Simulation summary

Compound & Space group & System & Functional & Remark & Result & measured \\
\hline
In2Al5P3Sb4 & Cm & - & r²SCAN & - & a-axis lattice constant 7.332 Å; lattice parameter b 4.233 Å; lattice constant c 24.43 Å & - \\
MgZn2Te3 & P21 & Cd substituting for Zn (site 1 of 2), 1 in 8 & r²SCAN & - & a-axis lattice constant 6.272 Å; lattice parameter b 6.264 Å; lattice constant c 9.917 Å; average distance from the impurity site to the 4 nearest atoms 2.810 Å; relative change in mean atomic volume 1.776 % & - \\
orthorhombic TiHfCN & Pmm2 & - & r²SCAN & - & a-axis lattice constant 3.154 Å; lattice parameter b 4.428 Å; lattice constant c 6.332 Å & - \\
monoclinic Tl2ZrCl4Br2 & C2/m & substitutional I on the Br site, 1/8 substitution & HSE06 & - & a-axis lattice constant 13.45 Å; lattice parameter b 7.263 Å; lattice constant c 7.631 Å; ⟨dNN⟩ at the dopant site 2.924 Å; relative change in mean atomic volume 1.552 % & - \\
orthorhombic MgZn2S2Te & Imm2 & - & HSE06 & - & a-axis lattice constant 4.048 Å; lattice parameter b 4.097 Å; lattice constant c 17.23 Å; density ρ 4.029 g/cm³; nearest-neighbor distance averaged over all atoms 2.441 Å; minimum nearest-neighbour distance 2.392 Å & - \\
stishovite (SiO2) & - & substitutional Se on the Si site, 12.5% Se doping & HSE06 & - & a-axis lattice constant 4.254 Å; lattice constant c 2.720 Å; average distance from the impurity site to the 6 nearest atoms 1.951 Å; relative change in mean atomic volume 5.826 % & - \\
trigonal Mg2ScPd2 & P-3m1 & substitutional Zn on the Mg site, 1/12 substitution & r²SCAN & - & a-axis lattice constant 4.514 Å; lattice constant c 5.462 Å; average distance from the impurity site to the 11 nearest atoms 2.934 Å; relative change in mean atomic volume -0.986 % & - \\
Zr8Al2C3N3 & P-3m1 & O substituting for C (site 1 of 2), 1 in 9 & r²SCAN & - & a-axis lattice constant 3.289 Å; lattice constant c 25.05 Å; average distance from the impurity site to the 6 nearest atoms 2.357 Å; relative change in mean atomic volume -0.569 % & - \\
hexagonal Y2Fe3Si & P63/mmc & substitutional Gd on the Y site, 1/12 substitution & PBEsol & - & a-axis lattice constant 5.096 Å; lattice constant c 8.145 Å; average distance from the impurity site to the 16 nearest atoms 3.000 Å; relative change in mean atomic volume 0.014 % & - \\
tetragonal Co2WSi3 & P-4m2 & substitutional Mo on the W site, 1/4 substitution & r²SCAN & - & a-axis lattice constant 3.843 Å; lattice constant c 5.435 Å; average distance from the impurity site to the 4 nearest atoms 2.346 Å; relative change in mean atomic volume -0.096 % & - \\
tetragonal EuHBr & P4/nmm & - & PBEsol & - & a-axis lattice constant 4.053 Å; lattice constant c 7.070 Å; density ρ 6.658 g/cm³; nearest-neighbor distance averaged over all atoms 2.637 Å; minimum nearest-neighbour distance 2.412 Å & a = 4.196, c = 7.22 Å (matlockite type (PbFCl), single crystal, single-crystal X-ray diffraction) \\
orthorhombic HfZr6C2N5 & Imm2 & substitutional O on the N site (site 4 of 5), 1/10 substitution & r²SCAN & - & a-axis lattice constant 3.265 Å; lattice parameter b 4.607 Å; lattice constant c 22.89 Å; average distance from the impurity site to the 6 nearest atoms 2.387 Å; relative change in mean atomic volume 0.140 % & - \\
trigonal SrAg4Zn & P3m1 & - & r²SCAN & - & a-axis lattice constant 5.748 Å; lattice constant c 4.416 Å & - \\
cubic Fr2AgTlI6 & Fm-3m & - & r²SCAN & - & a-axis lattice constant 12.03 Å & - \\
orthorhombic MgVO3 & Cmcm & substitutional Ga on the vanadium site, 1/6 substitution & r²SCAN & - & a-axis lattice constant 5.245 Å; lattice parameter b 10.14 Å; lattice constant c 5.203 Å; ⟨dNN⟩ at the dopant site 1.724 Å; relative change in mean atomic volume -0.245 % & - \\
TiTaWRu & P4mm & Hf substituting for Ti, 1 in 8 & r²SCAN & - & a-axis lattice constant 3.158 Å; lattice constant c 6.372 Å; average distance from the impurity site to the 8 nearest atoms 2.768 Å; relative change in mean atomic volume 0.967 % & - \\
tetragonal Y5RhPd4 & P4/mmm & - & r²SCAN & - & a-axis lattice constant 3.486 Å; lattice constant c 17.37 Å; density ρ 7.654 g/cm³; nearest-neighbor distance averaged over all atoms 3.010 Å; minimum nearest-neighbour distance 2.982 Å & - \\
hexagonal Zr3CN2 & P-6m2 & substitutional O on the N site (site 1 of 2), 1/12 substitution & r²SCAN & - & a-axis lattice constant 3.222 Å; lattice constant c 16.58 Å; average distance from the impurity site to the 6 nearest atoms 2.353 Å; relative change in mean atomic volume 0.063 % & - \\
monoclinic Ga5Al3P5As3 & Pm & substitutional S on the P site (site 5 of 5), 1/10 substitution & r²SCAN & - & a-axis lattice constant 7.984 Å; lattice parameter b 3.908 Å; lattice constant c 11.12 Å; average distance from the impurity site to the 4 nearest atoms 2.454 Å; relative change in mean atomic volume 0.358 % & - \\
tetragonal Sc4CoCu3 & P4/mmm & substitutional Zn on the Cu site (site 1 of 2), 1/12 substitution & r²SCAN & - & a-axis lattice constant 3.215 Å; lattice constant c 12.95 Å; average distance from the impurity site to the 8 nearest atoms 2.822 Å; relative change in mean atomic volume 0.592 % & - \\
trigonal Pd2Si & P31m & - & r²SCAN & - & a-axis lattice constant 6.471 Å; lattice constant c 3.501 Å & - \\
trigonal Mg3Nb6O11 & P-3m1 & substitutional Er on the Mg site (4-fold site), 1/6 substitution & PBEsol & - & a-axis lattice constant 6.054 Å; lattice constant c 7.518 Å; average distance from the impurity site to the 4 nearest atoms 2.120 Å; relative change in mean atomic volume 1.886 % & - \\
orthorhombic La2Rh5B4 & Fmmm & substitutional Au on the Rh site (site 1 of 3), 1/15 substitution & r²SCAN & - & a-axis lattice constant 5.535 Å; lattice parameter b 10.18 Å; lattice constant c 11.29 Å; average distance from the impurity site to the 4 nearest atoms 2.265 Å; relative change in mean atomic volume 1.319 % & - \\
hexagonal Zr5Ga3O & P63/mcm & substitutional Hf on the Zr site (17-fold site), 1/20 substitution & r²SCAN & - & a-axis lattice constant 8.035 Å; lattice constant c 5.704 Å; average distance from the impurity site to the 2 nearest atoms 2.326 Å; relative change in mean atomic volume -0.273 % & - \\
monoclinic WMo3S3Te5 & Pm & - & r2SCAN+rVV10 & - & a-axis lattice constant 5.843 Å; lattice parameter b 3.395 Å; lattice constant c 14.07 Å; cell angle beta (conventional cell) 92.07 degrees & - \\
cubic Fr2AgInCl6 & Fm-3m & - & r²SCAN & - & a-axis lattice constant 10.58 Å & - \\
orthorhombic Cs2MnSe2 & Ibam & - & r²SCAN & not the ground state & a-axis lattice constant 7.591 Å; lattice parameter b 14.47 Å; lattice constant c 6.780 Å & a = 7.589, b = 14.323, c = 6.684 Å (diffraction, on the paper's own axes) \\
monoclinic As2Se3 & C2/m & substitutional Te on the As site (3-fold site), 25% Te doping & r2SCAN+rVV10 & - & a-axis lattice constant 13.89 Å; lattice parameter b 3.750 Å; lattice constant c 9.663 Å; average distance from the impurity site to the 3 nearest atoms 2.752 Å; relative change in mean atomic volume 3.112 % & - \\
tetragonal Zr2Fe2In & P4/mbm & - & PBEsol & - & a-axis lattice constant 7.088 Å; lattice constant c 3.380 Å & - \\
cubic ZrIr2Zn & Fm-3m & - & r²SCAN & - & a-axis lattice constant 6.302 Å; density ρ 14.36 g/cm³; nearest-neighbor distance averaged over all atoms 2.729 Å; minimum nearest-neighbour distance 2.729 Å & - \\
MgO2 & Pa-3 & Br substituting for Mg, 1 in 8 & r²SCAN & - & a-axis lattice constant 4.952 Å; average distance from the impurity site to the 6 nearest atoms 2.444 Å; relative change in mean atomic volume 8.008 % & - \\
scheelite-type YVO4 & - & substitutional Ag on the Y site, 1/4 substitution & HSE06 & - & a-axis lattice constant 5.011 Å; lattice constant c 11.27 Å; average distance from the impurity site to the 8 nearest atoms 2.420 Å; relative change in mean atomic volume 0.353 % & - \\